Computed values

* CuAu-ordered AgInSe2 (space group P-4m2), +3% biaxial strain in the (110) plane, other dimensions held: DFT (LDA) (remark: without LO-TO splitting) maximum zone-center phonon frequency (no LO-TO splitting) 194 cm⁻¹; vs experimental value: unstrained AgInSe2 (I-42d): highest zone-centre phonon = 219 cm⁻¹ (single crystal, polarised far-infrared reflectivity at room temperature)
* SnBi2CaO6 (space group R-3, #148), ε_biax = +1.5% in the (0001) plane, all other strains zero: DFT (PBE) energy difference ΔE with respect to the unstrained lattice 3.774 meV per atom, mean in-plane stress (negative in compression) 2.684 GPa